First-principles data

[LDA] BiSb₇ (R3m, no. 160): transverse speed of sound in a polycrystal = 1.931 km/s, elastic Debye temperature = 204.2 K
[HSE06+D3(BJ)] ordered In₀.₅Ga₀.₅S (Cm, no. 8): calculated band gap = 2.2 eV
[SevenNet-0 (machine-learned potential)] Ti₂ZnGa (P4/mmm, no. 123): lowest optical phonon at the zone centre (negative if imaginary) = 121.2 cm⁻¹
[r2SCAN] Ga₄Al₂N₄SbP (Cm, no. 8) (remark: doubtful: the cell and its end members may not have kept one structure): energy of mixing from Ga2AlN2P and Ga2AlN2Sb in the Imm2 structure = 39.99 meV/atom
[PBEsol] fluorite-type strontium dichloride: volume = 27 Å³ per atom; vs measured: volume 28.23 Å³/atom (diffraction)
[HSE06] NaY₂AgSe₄ (P2/m, no. 10): lattice constant a = 7.181 Å, lattice constant b = 4.128 Å, lattice constant c = 7.140 Å, density = 5.204 g/cm³, mean distance to the nearest neighbour = 2.889 Å, β of the conventional cell = 109.7 °
[LDA] MgBeSi2P4 (I-4): transverse speed of sound in a polycrystal = 4.435 km/s, elastic Debye temperature = 558.5 K
[PBEsol] AuSn (Fm3̄m, no. 225) (remark: doubtful): density of states within about 0.4 eV of the Fermi level = 0.508 states/eV per atom
[HSE06] Hg₂B (P3̄m1, no. 164): calculated band gap = 0.0 eV
[GW (G₀W₀@r2SCAN)] K₄IClBr₂ (I4̄, no. 82), (001) in-plane biaxial strain of +2.25%, no out-of-plane cell relaxation: calculated band gap = 6.8 eV
[HSE06+BSE] Y₂VAsO₈ (I4̄m2, no. 119): binding energy of the lowest direct exciton = 1.703 eV, energy of the lowest bright exciton = 3.753 eV, refractive index at 589 nm with excitons = 1.998
[HSE06] V₆Mo (R3̄, no. 148), ε_biax = -3% in the (0001) plane: density of states within about 0.2 eV of the Fermi level = 0.870 states/eV per atom, mean in-plane stress, positive in tension = -0.153 GPa